Simulation summary

1. beta-BW: r2SCAN bulk modulus B$_{0}$ 361 GPa [observed: BW (I41/amd): bulk modulus 381 GPa (powder, radial X-ray diffraction in a diamond anvil cell to 36 GPa)]
2. In$_{5}$Ni$_{3}$Tm$_{2}$ (space group Cmc2$_{1}$): r2SCAN theoretical density 9.35 g/cc, E$_{compound}$ − E$_{competing}$ phases 32 meV/atom, electronic density of states at the Fermi level N(E$_{F}$) 0.52 per eV per atom
3. vivianite (Fe$_{3}$(PO$_{4}$)$_{2}$·8H$_{2}$O): r2SCAN+U+rVV10 (remark: the magnetic order is undecided) largest atomic magnetic moment 3.49 μ_B, volume magnetization μ$_{0M}$ 0.16 T, E(lowest non-FM order) − E(FM) -3 meV per magnetic atom [observed: ordered moment 4 μB (for Fe)]
4. C$_{2}$MoTh (space group Pnma): r2SCAN E$_{f}$ -0.34 eV atom⁻¹
5. O$_{4}$SeSr (space group I4$_{1}$/a): r2SCAN V/N 13.9 Å³/atom [observed: O4SeSr (P21/c): volume 14.52 Å³/atom (diffraction)]
6. AlNaTe$_{2}$ (space group I4/mcm): AFQMC on cohesion (with the RPA's size correction) atomisation energy per atom calculated with AFQMC 3.20 eV atom⁻¹, proportion of the cohesion energy arising from correlation effects 40.6 %
7. Ba$_{2}$MnO$_{4}$ (space group I4/mmm): r2SCAN+U theoretical density 6.38 g/cc, E$_{compound}$ − E$_{competing}$ phases 27 meV/atom
8. Co$_{3}$Ge$_{4}$La$_{2}$Ru (space group P-4m2): r2SCAN V/N 17.7 Å³/atom
9. Ca$_{2}$Ge$_{2}$Ir (space group C2/m): r2SCAN E$_{f}$ -0.76 eV atom⁻¹
10. NaSi (space group C2/c): r2SCAN+rVV10 bulk modulus B$_{0}$ 24 GPa [observed: bulk modulus 24 GPa (powder, Murnaghan equation of state)]
11. ordered Mg$_{0.2}$Hg$_{0.8}$Te (space group I-4m2): r2SCAN+rVV10 E$_{f}$ -0.33 eV atom⁻¹
12. B$_{2}$FeW$_{2}$ (space group P4/mbm): PBEsol with spin-orbit coupling in second variation orbital moment m$_{L}$ of the most magnetic atom calculated with PBEsol 0.123 μ_B
13. HfLi$_{2}$O$_{6}$W (space group R3): r2SCAN calculated band-gap energy 3.62 eV
14. Al$_{9}$Rh$_{3}$Y$_{2}$ (space group Cmcm): PBEsol+DMFT at 600 K with a fixed double counting smaller of the magnetic-ion shares of the valence and conduction band edge states in DMFT, taken as 0 when no gap exists or a wide band sets it 0.00 %
15. Ba$_{2}$GaInO$_{5}$ (space group Imma): r2SCAN bulk modulus B$_{0}$ 111 GPa
16. CaIr3B2 (space group P6/mmm), (10-11) surface: r2SCAN specific surface energy 2.05 J m⁻²
17. Nb$_{3}$S$_{6}$Ti (space group P6$_{3}$22): r2SCAN+rVV10 V/N 18.0 Å³/atom
18. AlPSi (space group R3m): r2SCAN modulus of elasticity in shear 55 GPa, Young modulus 138 GPa
19. MgSnN2 (space group Pna21): DD-r2SCANH with spin-orbit coupling calculated band-gap energy 2.74 eV [observed: MgSnN2 (alloy, Fm-3m): band gap 2.3 eV]
20. orthorhombic I (space group Cmce): r2SCAN+rVV10 net spin moment 0.00 μB per atom
21. CuIn$_{2}$LiS$_{4}$ (space group I-4): r2SCAN+rVV10 E$_{f}$ -0.87 eV atom⁻¹
22. Gd$_{3}$Os (space group Pnma): r2SCAN E$_{f}$ -0.17 eV atom⁻¹
23. TiGeO4 (space group Cmmm), temperature: 300, carriers: electrons, doping: 19: r2SCAN AMSET n-type PF_best/PF_worst at room temperature and the optimal doping for the best axis 1.9, peak dimensionless figure of merit for electron carriers at room temperature with an assumed phonon thermal conductivity κ$_{ph}$ 0.19, CBM deformation potential E$_{def}$ 1.8 eV, ion-clamped dielectric constant passed to AMSET 5.4, DC dielectric constant specified in the AMSET settings 62.0
24. (105)-oriented ordered FeGa$_{0.2}$Al$_{0.8}$ surface (space group P4/mmm): r2SCAN specific surface energy 1.56 J m⁻²
25. (010)-oriented CaO$_{3}$Pt surface (space group Cmcm): r2SCAN specific surface energy 1.66 J m⁻²
26. BCo$_{4}$Y (space group P6/mmm): r2SCAN bulk modulus B$_{0}$ 165 GPa
27. rock-salt CTh: r2SCAN E$_{f}$ -0.41 eV atom⁻¹ [observed: formation enthalpy -126.4 kJ/mol (cubic, 298 K)]
28. O$_{6}$Si$_{2}$Zr (space group C2/c): G0W0 with the Bethe-Salpeter equation (from r2SCAN) (remark: estimated for the indirect exciton, with the direct one at 6.66 eV) calculated G0W0+BSE optical gap 6.54 eV
29. (211)-oriented CrIr$_{3}$ surface (space group Pm-3m): r2SCAN specific surface energy 3.07 J m⁻²
30. GeMn$_{3}$Ti$_{2}$ (space group P6$_{3}$/mmc): PBEsol+DMFT at 600 K with a fixed double counting smaller of the magnetic-ion shares of the valence and conduction band edge states in DMFT, taken as 0 when no gap exists or a wide band sets it 0.00 %, DMFT lasting moment m averaged over the Mn sites 1.08 μ_B
31. AlSbTa$_{6}$ (space group Pm-3): PBEsol calculated band-gap energy 0.00 eV
32. ordered Cd$_{0.8}$Zn$_{0.2}$Te (space group R3m): r2SCAN+rVV10 theoretical density 5.75 g/cc, E$_{compound}$ − E$_{competing}$ phases 14 meV/atom, cohesion energy 2.46 eV atom⁻¹